Task: estimate the r²SCAN result for Na4Sr2O(PO4)2 (I4/mmm).
Answer: mean atomic volume 14.3 Å³/atom

Q: What does r²SCAN give for Cu2InVS4 (P2)?
A: The mean atomic volume is 24.6 Å³/atom.

Q: What does r²SCAN give for Cu3V2O8 (P-1)?
A: The mean atomic volume is 10.6 Å³/atom.
As measured, it has a volume of 11.98 Å³/atom (diffraction).

Task: estimate the HSE result for Na2ZnSnS4 (I-4).
Answer: mean atomic volume 25.0 Å³/atom